Calculated properties

[MS2] YGa2 (space group P6/mmm): volume per atom = 20.4 Å3/atom; vs measured: volume = 21.05 Å³/atom (diffraction)
[DFT-LDA] AlB2N2P (space group P3m1), -1.5% biaxial strain in the (0001) plane: volume per atom = 9.1 Å3/atom
[DFT (PBE)] hcp Ag (space group P63/mmc), +0.5% biaxial strain in the (0001) plane: volume per atom = 18.0 Å3/atom; vs measured: unstrained Ag (P63/mmc): volume = 17.81 Å³/atom (diffraction)
[rev-vdW-DF2] B2 ZnAu: volume per atom = 15.8 Å3/atom; vs measured: volume = 15.58 Å³/atom (diffraction)
[WC] NaNCO (space group R3m, no. 160): volume per atom = 14.6 Å3/atom; vs measured: volume = 13.93 Å³/atom (diffraction)
[DFT (PBEsol)] A15 V3Ge (space group Pm-3n): volume per atom = 13.0 Å3/atom; vs measured: volume = 13.55 Å³/atom (diffraction)
[optB88-vdW] ScLiS2 (space group R-3m, no. 166), under 2 GPa: volume per atom = 17.4 Å3/atom
[PBEsol+SOC] rock-salt hafnium(IV) carbide (space group Fm-3m, no. 225), -1% equibiaxial strain in (001): volume per atom = 12.0 Å3/atom
[PET-MAD-S 1.6 (machine-learned potential)] hexagonal rhenium diboride (space group P63/mmc, no. 194), under 8 GPa: volume per atom = 8.8 Å3/atom; vs measured: ReB2 (P63/mmc) at ambient pressure: volume = 9.08 Å³/atom (diffraction)
[RPBE] zinc-blende ZnO: volume per atom = 12.8 Å3/atom; vs measured: ZnO (P63mc): volume = 11.80 Å³/atom (diffraction)
[rVV10] fcc copper: volume per atom = 12.2 Å3/atom; vs measured: volume = 11.50 Å³/atom (diffraction)
[PBE+D3(BJ)] rock-salt baria (space group Fm-3m, no. 225): volume per atom = 21.4 Å3/atom
[PET-OMAD-S (machine-learned potential)] La2C (space group R-3m) (remark: doubtful: it relaxed to a cell whose proportions differ from the given one's by over 8%): volume per atom = 26.0 Å3/atom
[PBEsol+D3] beryllium telluride (BeTe) (space group F-43m, no. 216), +1.6% equibiaxial strain in (001): volume per atom = 22.1 Å3/atom
[DFT-LDA] AlMoWCu (space group F-43m, no. 216): volume per atom = 14.1 Å3/atom
[DFT (PBE)] ZnCd3Se4 (space group P-43m): volume per atom = 28.0 Å3/atom